First-principles data

- Pr₃Si₆N₁₁ (space group P4bm, No. 100): G₀W₀@r2SCAN (remark: 4f levels left out) quasi-particle gap from single-shot GW 4.69 eV
- CaZrBi (space group P4/nmm, No. 129): r2SCAN+rVV10 average volume per atom 27.5 Å³ per atom
- SrNi₄O₈ (space group R3̄m, No. 166), (0001) surface: r2SCAN+U H adsorption energy at an anion site -1.42 eV
- Ag₁₆Ta₁₅WO₄₈ (space group R3̄, No. 148), (011̄2) surface: DFT (r2SCAN) surface energy per unit area 1.21 J m-2
- Cd₃₂AsTe₃₁ (space group P4̄3m, No. 215), nonmagnetic calculation: r2SCAN+rVV10 formation enthalpy -0.49 eV atom⁻¹
- CrB-type CaSi (space group Cmcm), (010) surface: RPBE ΔE_N (RPBE) -0.43 eV
- TlBiS2 (space group R-3m): hybrid DFT (HSE06) hole Fermi surface complexity factor (HSE06) 0.8, smallest principal hole effective mass (HSE06) 0.20 m_e, mh* in the heaviest direction (HSE06) 0.30 m_e, smallest HSE06 direct gap between the top two valence bands near the band edge 1.72 eV, assured HSE06 complexity factor for holes 0.8, assured hole DOS mass mdh calculated with the HSE06 hybrid functional 0.20 m_e
- DyNi₃As₂ (space group C2/m, No. 12): DFT (r2SCAN) average volume per atom 14.6 Å³ per atom
- LaGeSbO₆ (space group P312, No. 149): hybrid DFT (HSE06) computed direct gap Eg^dir 5.80 eV, ρ 6.00 g/cm3, energy above the lowest-energy combination of other phases -42 meV per atom
- V₂Ga₅ (space group P4/mbm, No. 127), elements: metals: DFT (r2SCAN) lowest E_f (antisite pair) 2.69 eV
- CsTbZnSe₃ (space group Cmcm, No. 63), (100) surface, atoms: as cut: band alignment in G0W0 (on r2SCAN's bands) (remark: 4f levels left out) ionization energy (G0W0) 5.82 eV, electron affinity from one-shot GW 2.03 eV
- Cu2BeSnS4 (space group I-42m): HSE06 with spin-orbit coupling where it matters, at 300 K m*_DOS,h (HSE06) 1.18 m_e
- La3N2 (space group C2/m), (001) surface: r2SCAN+rVV10 work function φ 3.45 eV
- Co₃Ga₂Ge (space group Cmmm, No. 65): DFT (r2SCAN) net spin moment 0.32 μ_B/atom
- Pr₂C₂Te (space group C2/c, No. 15): DFT (r2SCAN) bulk modulus B0 68 GPa
- Hg8Pb (space group I4/mmm): r2SCAN+rVV10 average volume per atom 24.8 Å³ per atom
- GeSb₄Te₆S (space group P3̄m1, No. 164): HSE06+D3 average volume per atom 28.3 Å³ per atom
- Sr2CaTi3O9 (space group P4/mmm): hybrid DFT (HSE06) computed direct gap Eg^dir 3.79 eV
- La3Pt8Ga3 (space group Pnnm): r2SCAN+rVV10 net spin moment 0.00 μ_B/atom
- ScRh₃Sn₂ (space group P3̄m1, No. 164): DFT (r2SCAN) formation enthalpy -0.73 eV atom⁻¹
- Zr₂Be₂Pb (space group Cmmm, No. 65): DFT (r2SCAN) net spin moment 0.00 μ_B/atom
- SrZnAs2O7 (space group P21/c), (10-2) surface: DFT (r2SCAN) surface energy per unit area 0.66 J m-2
- Ni3Ti-type ZrPd₃: DFT (r2SCAN) formation enthalpy -0.85 eV atom⁻¹; vs observed: formation enthalpy -338 kJ/mol
- Ti5SiSb2 (space group I4/mcm): DFT (r2SCAN) shear modulus 73 GPa, modulus of elasticity 184 GPa
- In₃₂BP₃₁ (space group P4̄3m, No. 215): r2SCANh net spin moment 0.00 μ_B/atom
- ScZr₃Co₂ (space group Cmme, No. 67): DFT (r2SCAN) largest atomic magnetic moment 0.90 Bohr magnetons, volume magnetization μ0M 0.00 T, magnitude of the spin polarization at the Fermi level 0.00 %
- VNi5Pt6 (space group Cmmm): DFT (r2SCAN) average volume per atom 13.2 Å³ per atom
- HfGeTe (space group P4/nmm, No. 129), nonmagnetic calculation: r2SCAN+rVV10 formation enthalpy -0.78 eV atom⁻¹
- CsCl-type ruthenium monosilicide, (110) surface: DFT (r2SCAN) surface energy per unit area 1.68 J m-2
- U₂Ru₆B (space group Fm3̄m, No. 225): DFT (r2SCAN) shear modulus 101 GPa, modulus of elasticity 267 GPa
- MgNi₄O₈ (space group R3m, No. 160), element: Li: r2SCAN+U average binding energy Eb of Li inserted into the lattice voids 4.85 eV, average open-circuit voltage (OCV) for Li insertion 4.85 V, volumetric strain ΔV/V0 due to filling with Li 1.5 %, energy above competing phases after full Li insertion 17 meV per atom
- CdIn4As4S (space group R3m): HSE06 with spin-orbit coupling bandgap calculated using HSE06 with SOC 0.35 eV, signed inversion gap at the HSE06 level (positive if normal, negative if inverted) 0.35 eV